DFT results

Q: What does GGA-PBEsol give for a Pt atom occupying an Au lattice site (Pt_Au) in RbAu (space group Pm3̄m) (12.5% Pt doping)?
A: The cell length a is 4.002 angstrom, the average distance from the impurity site to the 8 nearest atoms is 3.446 angstrom and the relative variation of the volume per atom is -1.992 %.

Task: estimate the GGA-PBEsol result for a Mo atom occupying a Ta lattice site (Mo_Ta) in ordered Ta₀.₅Nb₀.₅Co₃ (space group P4/mmm) (1-in-4 replacement).
Answer: cell length a 5.061 angstrom, cell parameter along the c axis 3.580 angstrom, average distance from the impurity site to the 12 nearest atoms 2.501 angstrom and relative variation of the volume per atom -0.518 %

Task: estimate the GGA-PBEsol result for Li3Au (space group Fm-3m) (remark: doubtful).
Answer: cell length a 6.210 angstrom
Experimentally, it has a = 6.302 Å (Fe3Al type (D0_3)).

Q: What does GGA-PBEsol give for SnSi₂ (space group Cm)?
A: The cell length a is 7.099 angstrom, the lattice parameter b is 12.30 angstrom, the cell parameter along the c axis is 7.108 angstrom, the density ρ is 3.969 g/cc, the average nearest-neighbor distance ⟨dNN⟩ is 2.426 angstrom and the lattice angle β of the conventional cell is 109.4 degrees.

Task: estimate the GGA-PBEsol result for MnPd2Li (space group Fm-3m).
Answer: cell length a 6.014 angstrom

Task: estimate the GGA-PBE result for LaMn₂Si₂ (space group I4/mmm).
Answer: cell length a 4.010 angstrom, cell parameter along the c axis 10.63 angstrom, density ρ 5.924 g/cc, average nearest-neighbor distance ⟨dNN⟩ 2.537 angstrom and shortest interatomic contact 2.385 angstrom
Experimentally, it has a = 4.108, c = 10.685 Å (diffraction).

Q: What does r²SCAN give for Zn substituting for Ag in Na3AgIn2 (space group Fd-3m) (1 in 4)?
A: The cell length a is 13.62 angstrom, the average distance from the impurity site to the 6 nearest atoms is 2.910 angstrom and the relative variation of the volume per atom is -0.345 %.

Task: estimate the GGA-PBEsol result for TiSi₃O₈ (space group Immm).
Answer: cell length a 5.516 angstrom, lattice parameter b 6.027 angstrom, cell parameter along the c axis 6.134 angstrom, density ρ 4.237 g/cc, average nearest-neighbor distance ⟨dNN⟩ 1.787 angstrom and average distance from Si to its 6 nearest neighbors 1.803 angstrom

Q: What does GGA-PBEsol give for a Ga atom occupying a Ge lattice site (Ga_Ge) (4-fold site) in SnGe₂N₄ (space group R3m) (1-in-8 replacement)?
A: The cell length a is 6.022 angstrom, the cell parameter along the c axis is 14.88 angstrom, the average distance from the impurity site to the 4 nearest atoms is 2.004 angstrom and the relative variation of the volume per atom is 0.549 %.

Q: What does LDA give for a sheet of VTeSe?
A: The cell length a is 3.375 angstrom and the out-of-plane distance between the outermost atoms is 3.290 angstrom.

Q: What does GGA-PBE give for Ba₂ZnBi₂ (space group Ibam)?
A: The cell length a is 7.401 angstrom, the lattice parameter b is 14.56 angstrom, the cell parameter along the c axis is 7.209 angstrom, the density ρ is 6.482 g/cc, the average nearest-neighbor distance ⟨dNN⟩ is 3.109 angstrom and the average distance from Bi to its 2 nearest neighbors is 2.896 angstrom.
In experiments on Ba2ZnBi2 (Ibam), a = 7.28, b = 14.325, c = 7.089 Å (200 K, diffraction, on the paper's own axes).

Q: What does GGA-PBEsol give for ordered Ge₁.₅Si₁.₅N₄ (space group Pm)?
A: The cell length a is 7.852 angstrom, the lattice parameter b is 3.009 angstrom, the cell parameter along the c axis is 7.879 angstrom and the lattice angle β of the conventional cell is 119.8 degrees.

Task: estimate the GGA-PBEsol result for PdCdO₃ (space group Cc).
Answer: cell length a 3.448 angstrom, lattice parameter b 14.20 angstrom, cell parameter along the c axis 5.363 angstrom, density ρ 6.764 g/cc, average nearest-neighbor distance ⟨dNN⟩ 1.964 angstrom and lattice angle β of the conventional cell 93.62 degrees

Task: estimate the GGA-PBEsol result for Be₃Ti (space group R3̄m).
Answer: cell length a 4.444 angstrom and cell parameter along the c axis 21.10 angstrom
When it is measured, a = 4.49, c = 21.32 Å (NbBe3 type).

Task: estimate the GGA-PBEsol result for a N atom occupying an O lattice site (N_O) (site 1 of 3) in ordered Ge₀.₂₅Si₀.₇₅O₂ (space group C2/m) (6.25% N doping).
Answer: cell length a 8.515 angstrom, lattice parameter b 5.487 angstrom, cell parameter along the c axis 4.269 angstrom, average distance from the impurity site to the 3 nearest atoms 1.826 angstrom and relative variation of the volume per atom 0.875 %

Q: What does GGA-PBEsol give for an Ir atom occupying an Os lattice site (Ir_Os) (site 2 of 2) in OsSi (space group R3) (25% Ir-doped, under +1% (111) epitaxial strain)?
A: The cell length a is 6.774 angstrom, the cell parameter along the c axis is 8.237 angstrom, the average distance from the impurity site to the 4 nearest atoms is 2.424 angstrom and the relative variation of the volume per atom is 0.618 %.

Task: estimate the GGA-PBE result for AgCuS2 (space group P21/c).
Answer: cell length a 5.601 angstrom, lattice parameter b 4.730 angstrom, cell parameter along the c axis 6.089 angstrom, density ρ 4.960 g/cc, average nearest-neighbor distance ⟨dNN⟩ 2.319 angstrom and lattice angle β of the conventional cell 102.1 degrees

Q: What does GGA-PBEsol give for a Mg atom occupying a Li lattice site (Mg_Li) in LiHg₃ (space group P6₃/mmc) (25% Mg-doped, under +1.2% (0001) epitaxial strain)?
A: The cell length a is 6.318 angstrom, the cell parameter along the c axis is 4.770 angstrom, the average distance from the impurity site to the 12 nearest atoms is 3.084 angstrom and the relative variation of the volume per atom is 1.220 %.

Task: estimate the GGA-PBEsol result for ordered Hf₀.₅Ti₀.₅Ga₂ (space group I4̄m2).
Answer: cell length a 3.949 angstrom and cell parameter along the c axis 24.67 angstrom

Q: What does r²SCAN give for As substituting for Si in LaRuSi (space group P4/nmm) (1 in 8)?
A: The cell length a is 4.244 angstrom, the cell parameter along the c axis is 7.195 angstrom, the average distance from the impurity site to the 4 nearest atoms is 2.509 angstrom and the relative variation of the volume per atom is -0.023 %.

Q: What does GGA-PBE give for a Zr atom occupying a Hf lattice site (Zr_Hf) in a sheet of HfNCl (1-in-8 replacement)?
A: The cell length a is 3.593 angstrom, the out-of-plane distance between the outermost atoms is 6.232 angstrom, the average distance from the impurity site to the 4 nearest atoms is 2.146 angstrom and the relative variation of the area per atom is 0.277 %.

Q: What does r²SCAN give for NbSi₃C₄ (space group P3m1)?
A: The cell length a is 3.133 angstrom and the cell parameter along the c axis is 10.62 angstrom.

Task: estimate the rVV10 result for a Sb atom occupying a Nb lattice site (Sb_Nb) in NbWS₄ (space group P6̄m2) (1-in-4 replacement).
Answer: cell length a 3.339 angstrom, cell parameter along the c axis 12.36 angstrom, average distance from the impurity site to the 6 nearest atoms 2.641 angstrom and relative variation of the volume per atom 3.107 %

Task: estimate the GGA-PBEsol result for ordered In₀.₅Ga₀.₅N (space group P4̄m2).
Answer: cell length a 3.336 angstrom and cell parameter along the c axis 4.783 angstrom

Task: estimate the GGA-PBEsol result for In substituting for Si (site 2 of 2) in SnSi3Ge4 (space group Pmm2) (16.7% In).
Answer: cell length a 4.073 angstrom, lattice parameter b 7.968 angstrom, cell parameter along the c axis 5.828 angstrom, average distance from the impurity site to the 4 nearest atoms 2.582 angstrom and relative variation of the volume per atom 3.578 %

Q: What does r²SCAN give for a Zr atom occupying a Ti lattice site (Zr_Ti) in HfTiC (space group Cmmm) (1-in-8 replacement)?
A: The cell length a is 7.163 angstrom, the lattice parameter b is 7.663 angstrom, the cell parameter along the c axis is 3.269 angstrom, the average distance from the impurity site to the 3 nearest atoms is 2.265 angstrom and the relative variation of the volume per atom is 1.859 %.

Q: What does GGA-PBE give for La2MnFeSi2 (space group P-4m2)?
A: The cell length a is 4.078 angstrom and the cell parameter along the c axis is 7.414 angstrom.

Task: estimate the GGA-PBEsol result for an I atom occupying a S lattice site (I_S) in sulvanite-type Cu₃TaS₄ (space group P4̄3m) (1-in-16 replacement).
Answer: cell length a 5.446 angstrom and average distance from the impurity site to the 4 nearest atoms 2.733 angstrom

Q: What does GGA-PBE give for Ru substituting for Ga in B2 CoGa (space group Pm-3m) (1 in 16)?
A: The cell length a is 2.892 angstrom, the average distance from the impurity site to the 8 nearest atoms is 2.531 angstrom and the relative variation of the volume per atom is 1.015 %.

Q: What does rev-vdW-DF2 give for a vanadium atom occupying a Mo lattice site in WMoSTe₃ (space group P3m1) (1-in-4 replacement)?
A: The cell length a is 3.452 angstrom, the cell parameter along the c axis is 13.51 angstrom, the average distance from the impurity site to the 6 nearest atoms is 2.552 angstrom and the relative variation of the volume per atom is -0.169 %.

Task: estimate the r²SCAN result for a Nb atom occupying a Zr lattice site (Nb_Zr) (site 2 of 3) in HfZr₂N₃ (space group P3̄m1) (8.33% Nb doping).
Answer: cell length a 3.216 angstrom, cell parameter along the c axis 15.83 angstrom, average distance from the impurity site to the 6 nearest atoms 2.328 angstrom and relative variation of the volume per atom -0.592 %

Q: What does GGA-PBEsol give for Re₄As₆S₃ (space group R3m)?
A: The cell length a is 6.969 angstrom and the cell parameter along the c axis is 17.13 angstrom.